Simulation summary

Compound, Symmetry, System, Theory, Result, experimental value
LaNiSi(101) surface, I4₁md, spin-paired calculation, DFT-r2SCAN, surface energy 1.33 J/m², -
SbSiTe₃, R3̄, -, DFT-HSE06, volume 34.9 Å³ per atom, -
tetratitanium heptoxide, P1, -, r2SCAN+U, calculated band gap 0.61 eV, "Ti4O7 (phase not stated): optical gap = 0.25 eV (low-temperature phase, approximate, optical absorption onset)"
rhombohedral graphite (carbon), R3̄m, -, r2SCAN+rVV10, volume 8.7 Å³ per atom, volume = 8.74 Å³/atom (diffraction)
brannerite-type cadmium metavanadate, C2/m, -, r2SCANh, volume 11.9 Å³ per atom, volume = 12.01 Å³/atom (diffraction)
hexagonal YGaO3, P63cm, temperature: 300, DFT-HSE06, lattice thermal conductivity along c at 300 K by the Boltzmann equation in HSE06 13.48 W/(m K), -
Ti₅C₄O, I4/m, -, DFT-r2SCAN, magnetic moment 0.00 μB per atom, -
NaBaAgSiTe₄, I4̄, -, DFT-r2SCAN, bulk modulus 28 GPa, -
Ba7HfTi6O21, R3, -, "r2SCAN, of the electrons alone, at long wavelengths", birefringence 0.076; refractive index 2.273, -
HgCdAs₄, F222, -, "Meep, on r2SCAN+rVV10", wire-grid extinction ratio at 365 nm 36.6 dB; wire-grid transmittance at 365 nm 64 %, -
Li₄MoO₅, C2/c, -, "r2SCAN+U, harmonic", mean phonon frequency by r2SCAN+U 409 cm⁻¹; zero-point energy by r2SCAN+U 76.1 meV per atom; top of the phonon spectrum by r2SCAN+U 868 cm⁻¹; harmonic heat capacity per volume at 298 K by r2SCAN+U 2.95 MJ/(m³·K), -
Zr₃CuSi₃As₃, P4/nmm, -, DFT-r2SCAN, magnetic moment 0.00 μB per atom, -